Computed values

Crystal & Space group & System & Functional & Remark & Result & lab value \\
\hline
B1 ZnO & - & - & DFT-PBEsol & doubtful & ρ 6.963 g/cm3; average distance from each atom to its closest neighbor 2.133 Å; average distance from the Zn site to its 6 nearest neighbors 2.133 Å & density 6.91 g/cm³ (rock salt) \\
BiCuOTe & P4/nmm & +0.5% biaxial strain parallel to (001) & MACE-MPA-0 (machine-learned potential) & - & strain-induced change in total energy 0.344 meV per atom; average in-plane stress (σ$_{xx}$ + σ$_{yy}$)/2 (tensile > 0) 0.543 GPa & - \\
AlSbP$_{2}$Br$_{2}$ & P2/m & - & DFT-PBEsol & - & volume per atom 23.3 Å^3/atom & - \\
MoSSe & P$\bar{6}$m2 & - & r2SCAN+rVV10 & - & electron band mass 0.59 m₀ & - \\
Ta$_{2}$SbVO$_{10}$ & Pm & under an applied pressure of 5 GPa & DFT (LDA) & - & maximum first-shell bond length around oxygen 2.154 Å; relative change in volume ΔV/V$_{0}$ -2.407 % & - \\
strontium zirconium titanium oxide (Sr$_{2}$ZrTiO$_{6}$) & I4/m & - & DFT-PBEsol & without LO-TO splitting & top zone-centre optical mode 807 cm^-1 & - \\
WMoN2Br2 & P-6m2 & - & LAK & - & D(E) averaged from about 0.2 eV below to about 0.2 eV above E$_{F}$ 0.774 states/eV per atom & - \\
ReSSe & P-3m1 & +3% biaxial strain in the (0001) plane & r2SCAN+D3(BJ) & - & volume per atom 19.3 Å^3/atom & - \\
copper lead tin telluride (Cu$_{2}$PbSnTe$_{5}$) & P3m1 & - & rev-vdW-DF2 & - & D(E) averaged from about 0.2 eV below to about 0.2 eV above E$_{F}$ 0.579 states/eV per atom & - \\
Sr2HfRuO6 & P4/mmm & at 2 GPa & DFT-PBE & - & lattice parameter a 4.035 Å; unit-cell edge length c 8.089 Å; ρ 6.947 g/cm3; average distance from each atom to its closest neighbor 2.166 Å; average distance from the Hf site to its 6 nearest neighbors 2.032 Å & - \\
MgCd2ZnSe4 & Cm & - & MACE-MPA-0+D3(BJ) (machine-learned potential) & - & volume per atom 26.6 Å^3/atom & - \\
Ge$_{2}$BiSbTe$_{5}$ & R3m & - & DFT (LDA) & - & volume per atom 29.8 Å^3/atom & - \\
Co & Fm-3m & started as Fmmm & DFT (LDA) & - & theoretical band gap 0.00 eV & band gap 0 eV (A1, metallic, no gap) \\
cesium niobium platinum fluoride (Cs$_{4}$NbPtF$_{12}$) & P$\bar{3}$m1 & - & DFT-PBE & - & formation energy per atom -2.61 eV/atom & - \\
Ca-Hf-Pt compound CaHfPt$_{2}$ & Amm2 & - & DFT (LDA) & - & ρ 13.31 g/cm3; average distance from each atom to its closest neighbor 2.735 Å; lattice parameter a 4.456 Å; unit cell dimension b 3.380 Å; unit-cell edge length c 10.08 Å; average distance from the Ca site to its 5 nearest neighbors 2.822 Å & - \\
vanadium nickel silicide (VNiSi) & F$\bar{4}$3m & +3% biaxial strain parallel to (111) & DFT (LDA) & - & D(E) averaged from about 0.2 eV below to about 0.2 eV above E$_{F}$ 1.353 states/eV per atom; average band velocity magnitude at E$_{F}$ 1.286 10⁵ m/s; DOS spin polarization near E$_{F}$ 83.66 %; largest on-site spin moment 0.904 μ_B & - \\
lanthanum manganese aluminum oxide (La$_{2}$MnAlO$_{6}$) & P4/mmm & under an applied pressure of 5 GPa & DFT-PBEsol & - & volume per atom 10.8 Å^3/atom & - \\
CoPt2NiSi4 & Pm & -1% biaxial strain in the (010) plane & DFT-PBEsol & doubtful: the average over energy may be far from the value at the Fermi level itself, and can even change the other way & D(E) averaged from about 0.2 eV below to about 0.2 eV above E$_{F}$ 0.287 states/eV per atom & - \\
CsCl-type SiRu & Pm$\bar{3}$m & - & DFT-PBEsol & - & polycrystalline longitudinal elastic wave velocity v$_{l}$ 7.114 km s⁻¹; v$_{t}$ (polycrystal) 3.737 km s⁻¹; Debye temperature from elastic constants 537.9 K & - \\
tungsten tin oxide (WSnO$_{4}$) & Pnna & -1% biaxial strain parallel to (100) & DFT-PBEsol & - & volume per atom 13.4 Å^3/atom & unstrained WSnO4 (Pnna): volume 13.65 Å³/atom (diffraction) \\
Si2CGe & P-4m2 & -3% uniaxial strain along [100], other dimensions held & DFT-PBE & - & D(E) averaged from about 0.2 eV below to about 0.2 eV above E$_{F}$ 0.184 states/eV per atom; tension-positive uniaxial stress -3.635 GPa & - \\
Ge3Si3N8 & Imm2 & +0.75% shear strain between [001] and [010] & PET-OMAD-S (machine-learned potential) & - & strain-induced change in total energy 0.417 meV per atom; τ 1.968 GPa & - \\
NiAs-type MoN & P6$_{3}$/mmc & - & DFT-PBE & doubtful & average band velocity magnitude at E$_{F}$ 3.587 10⁵ m/s & - \\
Ti-Ga-Pb compound Ti$_{6}$GaPb & P$\bar{6}$m2 & [11$\bar{2}$0] axis strained uniaxially by +3% & PET-OMat-S (machine-learned potential) & - & volume per atom 17.6 Å^3/atom & - \\
PbSnPBi & R3m & at 4 GPa & DFT-PBE & - & lattice parameter a 4.734 Å; unit-cell edge length c 18.78 Å; ρ 7.733 g/cm3; average distance from each atom to its closest neighbor 2.789 Å; distance from tin to the closest atom in its first coordination shell 2.801 Å; maximum first-shell bond length around tin 2.988 Å & - \\
ScCuOTe & Pmm2 & - & DFT-r2SCAN & - & lowest zone-centre optic mode frequency (negative when imaginary) 71.92 cm^-1 & - \\
scandium tantalum carbide (ScTaC$_{2}$) & P6$_{3}$/mmc & cell parameters taken from ScTaN$_{2}$ & DFT-PBE & - & D(E) averaged from about 0.2 eV below to about 0.2 eV above E$_{F}$ 0.158 states/eV per atom & - \\
Ge$_{2}$SSe & - & atomically thin sheet & DFT-PBEsol & - & electron affinity χ 3.38 eV & - \\
InGaSb2 & P3m1 & - & PET-OMAD-S (machine-learned potential) & - & formation energy per atom -0.08 eV/atom & - \\
BiSbSe$_{3}$ & P2/m & - & PW91 & doubtful: it includes the strain energy of another functional's geometry & E$_{rel}$ (reference: R3m ordering, 33% unlike pairs) -2.764 meV per atom & - \\
titanium chromium molybdenum nitride (Ti$_{3}$CrMo$_{2}$N$_{6}$) & P$\bar{6}$ & +1.5% biaxial strain parallel to (0001) & RPBE & - & net magnetization 0.05 μB per atom & - \\
beryllium mercury sulfide (BeHgS$_{2}$) & R3m & - & GW (G0W0 from PBE) & - & theoretical band gap 1.61 eV & - \\